DFT results

Formula, Symmetry, System, Theory, S-wave velocity of the polycrystalline material [km/s], θ_D^el [K], experiment
N6 O1 Sb4, "Pnnm, #58", -, DFT-PBEsol, 2.206, 265.9, -
Mn6CN2, P-31m, at 10 GPa, DFT-PBEsol, 3.919, 628.4, -
CsAuHgTe2, Cmme, -, DFT (r2SCAN), 0.869, 86.53, -
Co2 Cr2 Nb3 V1, "Cmmm, #65", -, PET-OMat-S (machine-learned potential), 2.410, 336.7, -
Cd1 Mn2 O4, "Imma, #74", -, DFT (r2SCAN), 2.954, 434.3, -
Cd1 S3 Sn2, "Cmmm, #65", "chemically ordered, Cmmm", MACE-MPA-0 (machine-learned potential), 1.946, 226.5, -
Cr3GaC2, P63/mmc, -, DFT-PBEsol, 4.048, 621.5, -
Ga1 O4 V1, "Cmmm, #65", -, DFT (r2SCAN), 4.461, 692.2, -
LaTlS2, Imma, -, MACE-MPA-0 (machine-learned potential), 1.754, 191.8, -
Pd1 Si2, "Pnnm, #58", -, DFT-PBEsol, 3.071, 410.9, -
Mg1 O3 Ti1, "Cmcm, #63", -, DFT-PBEsol, 4.127, 648.0, "Mg1 O3 Ti1 (R-3): Debye temperature 687 K (from elastic constants, from the density and sound velocities measured by Liebermann); Mg1 O3 Ti1 (ilmenite structure, R-3): transverse speed of sound 4.49 km/s (polycrystal)"
Cd2Ru3O8, C2/m, -, DFT-PBEsol, 2.445, 359.2, -
Al1 Ba1 Ir1 O6, "P-31m, #162", -, SevenNet-l3i5 (machine-learned potential), 2.281, 309.9, -
Ac2 Hf1 N2 Se2, "I4/mmm, #139", -, DFT-PBEsol, 2.568, 309.1, -
Al2 Co1 Pt1, "P1, #1", -, SevenNet-l3i5 (machine-learned potential), 2.474, 348.6, -
Mg2 N3 Sb1, "C2/c, #15", -, DFT-PBEsol, 3.780, 537.4, -